First-principles data

- EuTa₂WS₆ in P6₃22, #182, temperature: 300: Boltzmann equation in PET-OMat, on a structure that the potential relaxed and DFT didn't average phonon thermal conductivity at 300 K from Boltzmann transport with an ML potential 6.55 W/m·K, largest principal value of the lattice thermal conductivity tensor at 300 K (machine learning interatomic potential, phonon BTE) 8.73 W/m·K, min. principal κ_L (300 K, BTE, MLIP) 2.19 W/m·K, lattice thermal conductivity anisotropy ratio κ_max/κ_min at 300 K (BTE, machine-learned potential) 3.99, κ_L,avg (300 K, isotopically pure, BTE, MLIP) 6.75 W/m·K, MLIP-predicted mean relative line width of the phonon modes at 300 K from the Peierls-Boltzmann equation 0.41 %
- MoPt2 in Immm: r²SCAN volume 15.1 Å3/atom [measured: volume = 15.06 Å³/atom (diffraction)]
- BaMgAsH in P4/nmm, #129: r²SCAN heat of formation -0.99 eV atom⁻¹
- La₂InO₂ in I4/mmm, #139: HSE theoretical energy gap 0.14 eV
- Ti₃Re₂Ge₃ in P6₃/mcm, #193: GGA-PBEsol frequency shift per unit pressure of the highest Gamma-point phonon 3.35 cm⁻¹ per GPa, −∂ln ω/∂ln V of the highest-frequency phonon at Γ 1.89, pressure derivative of the highest Raman-active phonon frequency 3.11 cm⁻¹ per GPa, lowest mode Grüneisen parameter among Γ-point phonons above 50 cm⁻¹ 0.13, bulk modulus K under hydrostatic loading 193 GPa, highest Γ-point phonon frequency without LO–TO splitting 341 cm^-1
- Cu₅ZnPt₂O₈ in Immm, #71: r2SCANh ρ 8.25 g/cm3, energy above the convex hull of competing phases 19 meV/atom
- YTiN₂ in R3̄m, #166: r²SCAN ratio of the second-largest to the largest principal plasma energy 0.91, solar absorptivity of a planar surface 49 %, visible light transmittance of a film 200 nm thick 1 %, plasmonic figure of merit −ε′/ε″ at 555 nm 0.00, reflectance at 555 nm 19 %, reflectance contrast between polarisations at 555 nm 0 points
- Na₃Li₂Cu₃Ti₄O₁₂ in P6̄2m, #189: r2SCAN+U volume 10.8 Å3/atom
- Sc₄P₃S in Pm3̄m, #221: r²SCAN G 75 GPa, elastic modulus 182 GPa
- Ag₂NiO₃ in Cm, #8, (100) facet, NM calculation: r²SCAN (remark: may be polar) surface energy σ 0.60 J m-2
- SrGe₈ in P3̄m1, #164, temperature: 300: Boltzmann equation in PET-MAD, on a structure that the potential relaxed and DFT didn't MLIP-predicted mean relative line width of the phonon modes at 300 K from the Peierls-Boltzmann equation 0.82 %, coherence (tunnelling) conductivity normalised to total κ_L at 300 K (BTE, MLIP force constants) 1.46 %, relative contribution of four-phonon processes to the scattering of heat-carrying modes at 300 K, from the Boltzmann transport equation with a machine-learned potential 6.8 %, phonon mean free path at which the normalized cumulative κ_L reaches 0.5 (BTE with an MLFF, T = 300 K) 48.3 nm
- AgWO₃ in Pm3̄m, #221: r²SCAN K_0 245 GPa